Comparing methods with experiment: lattice constant c

### Ta5As4 (I4/m)
| source | value | notes |
|---|---|---|
| PBE | 3.442 Å | calculated |
| PBEsol | 3.39 Å | calculated |
| lab | 3.43 Å | single crystal, diffraction |

### YMn2Ge2 (I4/mmm)
| source | value | notes |
|---|---|---|
| r²SCAN | 10.98 Å | calculated |
| PBEsol | 10.66 Å | calculated |
| lab | 10.886 Å | CeAl2Ga2 type |
| lab | 10.85 Å | 293 K, neutron powder diffraction |
| lab | 10.865 Å | polycrystal, 300 K, powder X-ray diffraction |

### Rb3Cr2Cl9 (P63/mmc)
| source | value | notes |
|---|---|---|
| r²SCAN | 17.79 Å | calculated |
| PBEsol | 17.66 Å | calculated |
| lab | 17.633 Å | single crystal, 296 K, single-crystal X-ray diffraction |

### Pt3Al (P4/mbm)
| source | value | notes |
|---|---|---|
| PBEsol | 7.832 Å | calculated |
| r²SCAN | 7.875 Å | calculated |
| lab | 7.804 Å | GaPt3 type, powder XRD with LaB6 standard |

### TiNiGa (P-62m)
| source | value | notes |
|---|---|---|
| r²SCAN | 3.156 Å | calculated |
| LDA | 3.076 Å | calculated |
| PBEsol | 3.105 Å | calculated |
| lab | 3.167 Å | diffraction |

### CoTe2 (P-3m1)
| source | value | notes |
|---|---|---|
| rev-vdW-DF2 | 5.483 Å | calculated |
| PBEsol | 5.356 Å | calculated |
| r²SCAN | 5.66 Å | calculated |
| lab | 5.403 Å | CdI2 type, quenched |

### matlockite (PbFCl) (P4/nmm)
| source | value | notes |
|---|---|---|
| PBE | 7.37 Å | calculated |
| HSE06 | 7.336 Å | calculated |
| r²SCAN | 7.251 Å | calculated |
| PBEsol | 7.185 Å | calculated |
| lab | 7.23 Å | matlockite |
| lab | 7.226 Å | diffraction |
| lab | 7.22 Å | matlockite, single crystal, X-ray rotation and Laue |
| lab | 7.233 Å | matlockite |

### LaNi5Sn (P63/mmc)
| source | value | notes |
|---|---|---|
| PBE | 19.86 Å | calculated |
| lab | 19.99 Å | CeNi5Sn type |
| lab | 19.944 Å | - |

### V5Ge3 (I4/mcm)
| source | value | notes |
|---|---|---|
| RPBE | 4.882 Å | calculated |
| LDA | 4.732 Å | calculated |
| r²SCAN | 4.825 Å | calculated |
| PBE0 | 4.841 Å | calculated |
| PBE | 4.845 Å | calculated |
| lab | 4.83 Å | W5Si3 type |
| lab | 4.841 Å | polycrystal, powder X-ray diffraction |

### Na2CaV4O12 (P4/nbm)
| source | value | notes |
|---|---|---|
| PBEsol | 4.963 Å | calculated |
| lab | 4.939 Å | powder diffraction |

### hexagonal BaTiS3 (P63/mmc)
| source | value | notes |
|---|---|---|
| r²SCAN | 5.843 Å | calculated |
| PBE | 5.84 Å | calculated |
| lab | 5.798 Å | diffraction |
| lab | 5.832 Å | 2H-BaNiO3 type |
| lab | 5.829 Å | BaNiO3 type, hexagonal axes, may be orthorhombic |

### ScAgP2Se6 (P-31c)
| source | value | notes |
|---|---|---|
| HSE06+D3 | 13.72 Å | calculated |
| r2SCAN+D3(BJ) | 13.37 Å | calculated |
| lab | 13.349 Å | 298 K, powder X-ray diffraction |